First-principles data

Crystal & Symmetry & System & Functional & Remark & Result & experimental value \\
\hline
orthorhombic ordered CdS0.25Se0.5Te0.25 & Amm2 & at 8 GPa & HSE06 & - & theoretical direct band gap 1.250 eV & - \\
ZnInSiN3 & Cc & - & HSE06 & - & theoretical direct band gap 3.275 eV; harmonic average of the effective mass of holes over crystal directions 0.768 m₀ & - \\
monoclinic C12H8AuN5O3 & C2 & - & CAM-B3LYP & - & theoretical direct band gap 6.015 eV & - \\
C4H3N3 & Pc & +4.5% uniaxial strain along [001], other dimensions held & DD-r²SCANH & - & theoretical direct band gap 7.627 eV & - \\
monoclinic Ba2Zn2PBiO & Cm & - & HSE06 & - & theoretical direct band gap 0.802 eV; harmonic average of the effective mass of holes over crystal directions 0.224 m₀ & - \\
triclinic CaCu2In2S5 & P1 & - & HSE06 & - & theoretical direct band gap 1.302 eV & - \\
hexagonal delafossite YCuO2 & - & -2.4% biaxial strain in the (10-10) plane & DD-RSH-CAM & - & theoretical direct band gap 4.810 eV & - \\
orthorhombic Pb6S2SeTe3 & Pmmm & +0.75% biaxial strain in the (001) plane & HSE06 & - & theoretical direct band gap 0.439 eV; strain energy per atom 0.993 meV atom⁻¹; mean in-plane normal stress in the tension-positive convention 0.670 GPa & - \\
orthorhombic Sc3SbIn2F14 & Imm2 & at 15 GPa & sX-LDA & - & theoretical direct band gap 4.004 eV & - \\
trigonal ordered Hf0.75Zr0.25S1.25Te0.75 & P3m1 & +1.6% biaxial strain in the (0001) plane & sX-LDA & doubtful: the gap is so narrow that the bands may be crossed or inverted & theoretical direct band gap 0.466 eV & - \\
rhombohedral Sr2AsBr & R-3m & - & HSE06 & - & theoretical direct band gap 2.089 eV; harmonic average of the effective mass of holes over crystal directions 0.651 m₀; Hill-averaged shear modulus G_H 17.54 GPa; Hill-averaged Young's modulus 43.73 GPa; C11 60.91 GPa; C12 17.99 GPa & - \\
monoclinic dipotassium pentaselenide & C2/m & at 2 GPa & PBE0 & - & theoretical direct band gap 2.538 eV & - \\
hexagonal neon & P63/mmc & - & HSE06+D3 & - & theoretical direct band gap 14.68 eV & Ne (solid, Fm-3m): band gap = 21.42 eV (exciton absorption spectrum) \\
trigonal Ba3HfMn2O9 & P-3m1 & +1.5% shear strain between [0001] and [11-20] & HSE06 & - & theoretical direct band gap 2.725 eV; maximum spin magnetic moment on a single atom 2.937 Bohr magnetons & - \\
orthorhombic In5AlP5Sb & Pmm2 & - & LDA & - & theoretical direct band gap 0.212 eV & - \\
trigonal ordered ZrS0.2Se1.8 & P3m1 & -2% biaxial strain in the (0001) plane & rVV10 & doubtful: the gap is so narrow that the bands may be crossed or inverted & theoretical direct band gap 0.789 eV & - \\
CuAlTe2 & I-42d & - & B3LYP & - & theoretical direct band gap 2.514 eV & band gap = 2.06 eV (chalcopyrite, 300 K) \\
orthorhombic elemental nitrogen & Cmcm & at 1.5 GPa & GW (G₀W₀@HSE06) & - & theoretical direct band gap 13.44 eV & N2 (Pa-3): optical gap = 8.5 eV (film, 6 K, VUV absorption) \\
MgLa2SiO6 & R-3 & -3.6% biaxial strain in the (0001) plane, other dimensions held & PBEsol0 & - & theoretical direct band gap 5.898 eV & - \\
triclinic NaSO4 & P-1 & - & DD-r²SCANH & - & theoretical direct band gap 10.06 eV; median optical transition energy E_med 18.95 eV & - \\
CdS & R3m & +3% uniaxial strain along [1-100] & sX-LDA & - & theoretical direct band gap 1.659 eV & unstrained CdS (P63mc): band gap = 2.42 eV (bulk) \\
tetragonal beryllium monoxide & P42/mnm & +1% biaxial strain in the (100) plane & DD-RSH-CAM & - & theoretical direct band gap 11.29 eV; median optical transition energy E_med 18.59 eV & unstrained BeO (P63mc): band gap = 10.5 eV (300 K, average over anisotropy) \\
trigonal In2P2SnO8 & P-3 & - & LDA & - & theoretical direct band gap 3.076 eV & - \\
tetragonal ordered AlP0.5As0.5 & P-4m2 & - & r²SCAN & - & theoretical direct band gap 1.807 eV & - \\
rhombohedral As2S2Se & R3m & +1% biaxial strain in the (0001) plane & DD-RSH-CAM & - & theoretical direct band gap 1.042 eV & - \\
tetragonal CsCoC4O4 & I-4 & - & AM05 & - & theoretical direct band gap 3.967 eV & - \\
monoclinic C26H16O2 & P21/c & +3% biaxial strain in the (010) plane & HSE06+D3(BJ) & - & theoretical direct band gap 2.640 eV; harmonic average of the effective mass of holes over crystal directions 2.221 m₀; strain energy per atom 0.784 meV atom⁻¹; mean in-plane normal stress in the tension-positive convention 0.381 GPa & - \\
monoclinic BiSbSe3 & Cc & - & r²SCAN & - & theoretical direct band gap 0.946 eV & - \\
Hf2Zr2Se7Te & Cm & -1% uniaxial strain along [001] & HSE12s & - & theoretical direct band gap 0.390 eV & - \\
chalcopyrite silver indium disulfide & - & - & HSE06 & - & theoretical direct band gap 1.550 eV; harmonic average of the effective mass of holes over crystal directions 0.440 m₀ & band gap = 1.87 eV (chalcopyrite, direct) \\
C2H8CdN2O4Te2 & P21/c & at 8 GPa & HSE06 & - & theoretical direct band gap 2.992 eV; harmonic average of the effective mass of holes over crystal directions 1.327 m₀ & - \\
C6H6F8O6 & C2/c & at 1 GPa & HSE06+D3(BJ) & - & theoretical direct band gap 6.641 eV & - \\